Calculated properties

| Crystal | Space group | System | Functional | Remark | Result | observed |
|---|---|---|---|---|---|---|
| Ir8In(1 1 0) surface | I4/mmm, No. 139 | 11.6 Å thick film | HSE06 | doubtful: it includes the strain energy of another functional's geometry | surface energy 3.25 J/m² | - |
| Mn3Co2IrSi6 | C2/m, No. 12 | - | PBEsol | - | longitudinal speed of sound in a polycrystal 6.847 km/s; transverse speed of sound in a polycrystal 3.525 km/s; elastic Debye temperature 529.8 K | - |
| MgCd3S2Se2 | R3m | - | AM05 | - | hole mass (harmonic mean over directions) 0.317 m_e | - |
| Hf2Ta3Nb2C7 | R-3m | - | HLE17 | - | density of states within about 0.4 eV of the Fermi level 0.317 states/eV per atom | - |
| Ta2WSnS8 | P1 | N substituting for S (site 4 of 8), 1 in 16 | r²SCAN+rVV10 | doubtful: it includes the strain energy of another functional's geometry | substitution energy 0.63 eV | - |
| B1 zinc oxide | - | Ru dopant on a Zn site, site fraction 1/27 | LDA | doubtful: it includes the strain energy of another functional's geometry | substitution energy 3.33 eV | - |
| Y2IrIn | P4/mmm | neutral Ir vacancy, 32-atom cell | r2SCAN | - | mean outward shift of the defect site's first shell of neighbours 0.006 Å; largest shift of a host atom 0.098 Å | - |
| SrZn2F6 | P-31m, No. 162 | - | PBEsol | - | elastic constant C44 36.87 GPa; Poisson's ratio (Hill average) 0.344; longitudinal speed of sound in a polycrystal 4.992 km/s; transverse speed of sound in a polycrystal 2.436 km/s; elastic Debye temperature 336.7 K | - |
| CaZnO2(10-10) surface | P3121, No. 152 | 11.0 Å thick film | PBEsol+D3(BJ) | doubtful: it includes the strain energy of another functional's geometry | surface energy 1.46 J/m² | - |
| Y2AgZn4Al3 | P-4m2, No. 115 | - | r²SCAN+D3(BJ) | doubtful | density of states within about 0.4 eV of the Fermi level 0.351 states/eV per atom | - |
| Zr6IrSb2 | P-62m | - | BEEF-vdW | doubtful: it includes the strain energy of another functional's geometry | formation energy -0.67 eV per atom | - |
| InGa3(1 0 0) surface | I4/mmm, No. 139 | 8.1 Å thick film | PBEsol | - | work function 4.19 eV | - |
| SrCaAg2 | - | (110)-cut slab, ca. 11 Å thick | LDA | - | work function 2.00 eV | - |
| BaAu3Si | R3m, No. 160 | - | r²SCAN+SOC | - | calculated band gap 0.00 eV | - |
| BaCuSbSe3 | P21/m | - | HSE06 | - | volume 27.4 Å³ per atom | - |
| Sn2SSe3 | Cm | sheet, 1 layer | PBEsol+D3 | doubtful | electron affinity 5.28 eV | - |
| La2WN4(0 0 1) surface | Fddd, No. 70 | 16.4 Å thick film | r2SCAN | - | surface energy 1.03 J/m² | - |
| Cd2Hg4S3Se3 | Cm, No. 8 | - | optPBE-vdW | - | formation energy -0.30 eV per atom | - |
| Al2NP | Cm | - | MACE-MPA-0+D3(BJ) (machine-learned potential) | - | volume 14.5 Å³ per atom | - |
| Hf3Ta2NbN6 | P3m1, No. 156 | neutral antisite Nb on the Hf sublattice (site 2 of 3), 48 atoms per supercell, pure elements as reference | PET-MAD-S 1.6 (machine-learned potential) | - | formation energy 0.97 eV | - |
| In3Ga2AlAs6 | Pm, No. 6 | - | PBE0 | - | calculated widest gap near the Fermi level 1.356 eV; calculated gap between filled and empty levels 1.356 eV | - |
| Nb2GaN | P63/mmc | Zn substituting for Ga, 25% Zn | MVS | - | density of states within about 0.4 eV of the Fermi level 0.442 states/eV per atom | - |
| orthorhombic LuGaO3(1 0 0) surface | - | 8.3 Å thick film | r²SCAN+D4 | - | electron affinity 3.42 eV | - |
| Au8AgZn6 | - | (0001)-cut slab, around 11 Å in thickness, indices relative to the ordered structure's axes, outermost Au exchanged for Cu | PBEsol | - | mean distance to the nearest neighbour 2.526 Å; height between the outermost atoms 8.173 Å; distance from a replaced site to the nearest atom of the rest of the film 2.448 Å | - |
| Cu2GaAlTe4 | I-4, No. 82 | In dopant on a Ga site, site fraction 1/4 | r2SCAN | - | calculated widest gap near the Fermi level 0.911 eV; calculated gap between filled and empty levels 0.911 eV | Cu2GaAlTe4 (alloy, I-42d): band gap = 1.65 eV (film, optical absorption) |
| ZrMnGa5 | P4/mmm | Na substituting for Zr, 1 in 4 | PBEsol | - | substitution energy 2.23 eV | - |
| Li2SrGeS4(1 0 0) surface | I-42m, No. 121 | 13.0 Å thick film | HSE06 | - | ionization energy 7.17 eV | - |
| Ga3Al5As8 | Pmm2 | Sn substituting for Ga (site 2 of 2), 1 in 6 | r2SCAN | - | lattice constant a 4.051 Å; lattice constant b 8.091 Å; lattice constant c 11.38 Å; mean distance from the doped site to its 4 nearest neighbours 2.647 Å; change in volume per atom 2.092 % | - |
| Ti5V3C4 | Cm | neutral V vacancy (site 2 of 3), 36-atom cell | HSE06 | - | density of states within about 0.4 eV of the Fermi level 0.474 states/eV per atom | - |
| CrB-type tantalum monoboride | - | Ag dopant on a Ta site, site fraction 1/14 | LAK | doubtful: it includes the strain energy of another functional's geometry | substitution energy 4.73 eV | - |
| HgZnS2(0 1 0) surface | Pmc21, No. 26 | 13.8 Å thick film | HSE06 | - | electron affinity 4.33 eV | - |
| cadmium silicon phosphide chalcopyrite | - | Ga dopant on a Cd site, 10% Ga doping | r2SCAN | - | lattice constant a 5.681 Å; lattice constant c 10.43 Å; mean distance from the doped site to its 4 nearest neighbours 2.438 Å; change in volume per atom -0.929 % | - |